Simulation summary

At the PBEsol+DMFT level, Mo4Cu (P-1) shows a largest lasting moment of a d shell in the paramagnet of 0.095 μB, a largest instantaneous moment of a d shell of 1.758 μB and a mass enhancement of the quasiparticles of 1.111. At the DFT-PBEsol level, BaCdLa2O5 (Immm) shows a formation energy of -2.7 eV/atom. According to N12, Sb4Al4NAs7 (R3m) has a volume of 25 Å³/atom. According to r2SCAN+rVV10, ordered HfS1.25Te0.75 (P3m1) has a density of 6.814 g/cm³, a mean distance to the nearest neighbour of 2.655 Å, a lattice constant a of 3.739 Å, a lattice constant c of 25.30 Å and a mean distance from the Hf site to its first shell of neighbours of 2.640 Å. According to DFT-PBEsol, SrGa3Al4 (P4/mmm) has a bulk modulus of 63 GPa. According to GFN1-xTB (tight binding), alpha-Si3N4 (+1.5% biaxial strain in the (11-20) plane) has a calculated band gap of 4.7 eV. Measurements on unstrained Si3N4 (P31c) find an optical gap of 5.6 eV (powder, diffuse reflectance edge). According to DFT-HSE06, GeSi2 (Imma) has a calculated smallest direct gap of 1.556 eV. According to DFT-HSE06, Ag2CdSiSe3Te (Cm) has a calculated band gap of 1.2 eV. According to SevenNet-l3i5 (machine-learned potential), RbF2 (I4/mmm) (+3% uniaxial strain along [100], other dimensions held) (remark: without LO-TO splitting) has a highest zone-center phonon frequency of 429 cm-1. According to DFT-PBEsol, LiPtGa (P6_3/mmc) has a density of states within about 0.2 eV of the Fermi level of 0.314 states/eV per atom. According to DFT-r2SCAN, Y2CoRu3P4 (C222) (+2% biaxial strain in the (001) plane) has a volume of 16 Å³/atom. At the MACE-MPA-0 (machine-learned potential) level, BeZnSeTe (R3m) (+3% uniaxial strain along [1-100]) shows a volume of 24 Å³/atom. According to DFT-PBEsol, NaCuF2 (R-3m) has a lowest optical phonon at the zone centre (negative if imaginary) of 137.8 cm⁻¹. According to PET-OMat-S (machine-learned potential), Mo2NiGa (F-43m) has a lowest optical phonon at the zone centre (negative if imaginary) of 134.6 cm⁻¹. According to DFT-r2SCAN, Li3PTeSe3 (Cm) has a calculated smallest direct gap of 2.008 eV. At the DFT-r2SCAN level, CV2 (P-3m1) (remark: without LO-TO splitting) shows a highest zone-center phonon frequency of 684 cm-1. At the DFT-PBEsol level, Y2MnFe3Al4C2 (Fmmm) (remark: without LO-TO splitting) shows a highest zone-center phonon frequency of 728 cm-1. According to DFT-PBEsol, δ-Al3Ni2 (P-3m1) (-2% uniaxial strain along [11-20]) has a lowest optical phonon at the zone centre (negative if imaginary) of 202.2 cm⁻¹. At the HSEsol level, NbAl (P2_1/m) shows a calculated band gap of 0.0 eV. At the DFT-r2SCAN level, WF5 (C2/c) (+2.4% biaxial strain in the (001) plane, other dimensions held) shows a density of states within about 0.4 eV of the Fermi level of 0.543 states/eV per atom. At the DFT (LDA) level, La2B2O4SeS (Cm) (remark: doubtful) shows a mean electron effective mass of 5.06 m_e. At the DFT-PBEsol level, PdNi2AgSn2 (Cmmm) (+1.6% biaxial strain in the (100) plane) shows a volume of 18 Å³/atom. At the DFT-PBEsol level, K5H4Cl (Immm) (remark: doubtful) shows a hole mass (harmonic mean over directions) of 2.150 m_e. According to LMBJ, MgCdPb2P4 (I-4) has a mean electron effective mass of 0.08 m_e.